Formula  Space group  Theory  Theoretical band gap [eV]  experiment
orthorhombic antimony sulfoiodide  Pnma  HSE06@PBE  2.22  band gap = 1.9 eV (powder, room-temperature diffuse reflectance)